Calculated properties

According to MACE-MPA-0 (machine-learned potential), YMgGe (Cmcm) has a bulk modulus of 61 GPa. According to r2SCAN, FeCo3Zn4O8 (Cm) has a largest single-site spin moment (m$_{max}$) of 3.630 μ_B. According to WC, AgTlSe$_{2}$ (I-42d) (remark: doubtful: it includes the strain energy of another functional's geometry) has a heat of formation of -0.15 eV atom⁻¹. At the PBEsol level, SbGaAlP$_{3}$ (Imm2) shows a near-Fermi-level density of states (DOS, window half-width ≈ 0.2 eV) of 0.390 states/eV per atom. According to PBE, Y$_{2}$GeSiO$_{7}$ (Cm) (+0.75% uniaxial strain along [001]) has a cell volume per atom of 13.9 Å^3/atom. At the PBE0 level, Mg$_{2}$SnSiO$_{6}$ (R3) (+3% biaxial strain in the (0001) plane, other dimensions held) shows a calculated band gap of 5.24 eV. At the PBE0@PBE level, K2NaGaAs2 (Ibam) (-2% biaxial strain in the (001) plane) shows a calculated lowest direct bandgap of 2.401 eV. At the PET-OMAD-S (machine-learned potential) level, Tl3Mg (P63/mmc) (+3% uniaxial strain along [11-20], other dimensions held) shows a strain energy of 3.046 meV per atom and a σ (uniaxial, tension positive) of 1.161 GPa. At the r2SCAN level, L21 Ni$_{2}$CuSn shows a near-Fermi-level density of states (DOS, window half-width ≈ 0.2 eV) of 0.518 states/eV per atom and an avg. Fermi velocity v$_{F}$ of 6.504 10⁵ m/s. According to SevenNet-l3i5 (machine-learned potential), CoAl$_{7}$ (Pmmm) (+0.5% biaxial strain in the (001) plane) (remark: doubtful: it relaxed to a cell whose proportions differ from the given one's by over 8%) has a strain energy of 0.161 meV per atom and a mean in-plane normal stress in the tension-positive convention of 0.340 GPa. At the PET-OMat-S (machine-learned potential) level, Ga3P2As (P3m1) (+1.8% shear strain between [1-100] and [0001]) shows a strain energy of 0.889 meV per atom and a shear stress of 0.733 GPa. At the r2SCAN level, CoAgAl$_{2}$ (P4/mmm) (-2.4% biaxial strain in the (001) plane) shows a near-Fermi-level density of states (DOS, window half-width ≈ 0.2 eV) of 0.261 states/eV per atom, an avg. Fermi velocity v$_{F}$ of 8.221 10⁵ m/s, a spin polarisation of the electronic states near the Fermi level of 28.22 % and a largest single-site spin moment (m$_{max}$) of 0.626 μ_B. At the PBE level, MnFe$_{2}$Al (I4/mmm) (-0.75% biaxial strain in the (100) plane) shows a largest single-site spin moment (m$_{max}$) of 2.067 μ_B. According to PBE+D3(BJ), VReS2Te2 (P-6m2) (-0.75% (0001) biaxial strain) has an a of 3.232 angstrom, a c-axis length of 12.28 angstrom, a crystallographic density D$_{x}$ of 8.314 g/cm³, an average distance from each atom to its closest neighbor of 2.530 angstrom, a shortest center-to-vertex distance in the Te coordination polyhedron of 2.702 angstrom and a longest Te bond length in the first coordination shell of 2.702 angstrom. At the SevenNet-l3i5 (machine-learned potential) level, TiWGe$_{2}$Si$_{2}$ (C2) shows a shear modulus (VRH average) of 73.91 GPa and a modulus of elasticity (Hill average) of 193.6 GPa. According to r2SCAN, hexagonal WSi$_{2}$ (P6$_{2}$22) (+2.25% biaxial strain in the (10-10) plane) has a cell volume per atom of 13.8 Å^3/atom. Experimentally, unstrained WSi2 (I4/mmm) has a volume of 13.48 Å³/atom (diffraction). At the PBEsol level, LiBiHfTiO6 (F-43m) shows a crystallographic density D$_{x}$ of 7.256 g/cm³, an average distance from each atom to its closest neighbor of 2.107 angstrom, an a of 7.898 angstrom and an average of the 12 shortest interatomic distances from the Li site of 2.793 angstrom. At the PBEsol level, AgNbP2 (R-3m) shows a crystallographic density D$_{x}$ of 6.643 g/cm³, an average distance from each atom to its closest neighbor of 2.589 angstrom, an a of 3.120 angstrom, a c-axis length of 23.36 angstrom and an average of the 6 shortest interatomic distances from the Nb site of 2.522 angstrom. According to PBE, RuSi$_{2}$ (Fm-3m) (remark: without LO-TO splitting) has an ω$_{max}$(Γ) of 249 cm-1. According to GFN1-xTB (tight binding), 2H-WSe2 (P63/mmc) (-1.6% uniaxial strain along [1-100]) (remark: without LO-TO splitting) has an ω$_{max}$(Γ) of 313 cm-1. When unstrained WSe2 (P63/mmc) is measured, the highest zone-centre phonon is 310 cm⁻¹ (resonant Raman scattering). At the PBEsol level, RuNiAl$_{2}$ (P4/mmm) shows a frequency of the lowest Γ-point optical mode (negative values denote imaginary frequencies) of 170.6 cm-1. At the SCAN level, TiSSe (P-6m2) (remark: doubtful) shows a near-Fermi-level density of states (DOS, window half-width ≈ 0.2 eV) of 0.230 states/eV per atom. At the SevenNet-l3i5 (machine-learned potential) level, WMoN2 (Pmma) shows a cell volume per atom of 10.2 Å^3/atom. At the SevenNet-0 (machine-learned potential) level, ZrSiO$_{4}$ (P2) shows a cell volume per atom of 17.6 Å^3/atom. When ZrSiO4 (I41/amd) is measured, the volume is 10.97 Å³/atom (diffraction). At the HSE06 level, Li2MnTa3O8 (R3m) shows a net magnetic moment μ of 0.27 μ_B/atom. At the PBEsol level, C$_{5}$Si$_{7}$ (P3m1) (+1.8% shear strain between [1-100] and [0001]) shows a near-Fermi-level density of states (DOS, window half-width ≈ 0.4 eV) of 0.181 states/eV per atom, a strain energy of 1.072 meV per atom and a shear stress of 1.627 GPa. At the optB88-vdW level, spinel CdIn2O4 (Fd-3m) shows a calculated band gap of 0.93 eV. At the PBE level, Al$_{3}$GaN$_{4}$ (P3m1) (at 3 GPa) shows a volume change of -1.530 %. According to SevenNet-l3i5 (machine-learned potential), SiPb (Pm-3m) has a cell volume per atom of 24.0 Å^3/atom. At the LDA level, ZrTiSiGe (Pm) shows an a of 5.151 angstrom, a lattice constant b of 3.708 angstrom, a c-axis length of 6.749 angstrom, a crystallographic density D$_{x}$ of 6.179 g/cm³, an average distance from each atom to its closest neighbor of 2.553 angstrom and a conventional-cell β of 90.94 deg. At the PBEsol level, GaAl$_{2}$As$_{3}$ (Imm2) shows a frequency of the lowest Γ-point optical mode (negative values denote imaginary frequencies) of 79.89 cm-1 and a mean high-frequency relative permittivity of 10.80. According to AM05, RuAl$_{2}$Co (Fm-3m) (at 5 GPa) has a near-Fermi-level density of states (DOS, window half-width ≈ 0.2 eV) of 0.512 states/eV per atom and an avg. Fermi velocity v$_{F}$ of 4.688 10⁵ m/s.